[r2SCAN+rVV10] (ClO2F)(ClF) in P1: density = 2.29 g/cm³, cohesive energy = 2.04 eV/atom
[DFT-r2SCAN] Zr3Cd(110) surface in P4/mmm: work function = 3.9 eV
[r2SCAN+rVV10] CuPt-type InGaP2: net moment = 0.0 μB/atom
[PBE+U] KCr2OF5 in P4/mmm: density = 3.46 g/cm³
[DFT-r2SCAN] NaMnF4 in P21/c: density = 3.33 g/cm³, energy above competing phases = -25 meV/atom, cohesive energy = 4.26 eV/atom
[DFT-HSE06] MoP4 in C2/c: calculated band gap = 0.0 eV
[PBEsol+DMFT at 600 K] Li5V3O8 in R-3m, double counting: following, kelvin: 600: magnetic ions' share of the states at the poorer edge of the gap by DMFT, taken as 0 if there is no gap or a wide band sets it = 0.0 %
[DFT-r2SCAN] Ba2CdPb in Fm-3m: density = 6.37 g/cm³, energy above competing phases = 6 meV/atom, cohesive energy = 2.60 eV/atom, states at Fermi level = 0.11 per eV per atom
[r2SCAN+U] Co3V2O8 in C2/m: largest atomic moment = 2.62 μB, magnetisation = 0.23 T, lead of parallel spins over the best other order = -21 meV per magnetic atom
[DFT-HSE06] lithium metaborate (LiBO2) in Pna21: calculated least direct gap = 10.40 eV; vs lab value: LiBO2 (P21/c): optical gap 7.56 eV (vacuum-UV transmission cutoff)
[rev-vdW-DF2] SnP2Se2S4 in P1: density = 3.62 g/cm³, energy above competing phases = 19 meV/atom
[DFT-r2SCAN] La2Th3P5 in I4/mmm: density = 7.17 g/cm³, energy above competing phases = 15 meV/atom, cohesive energy = 6.04 eV/atom, states at Fermi level = 0.39 per eV per atom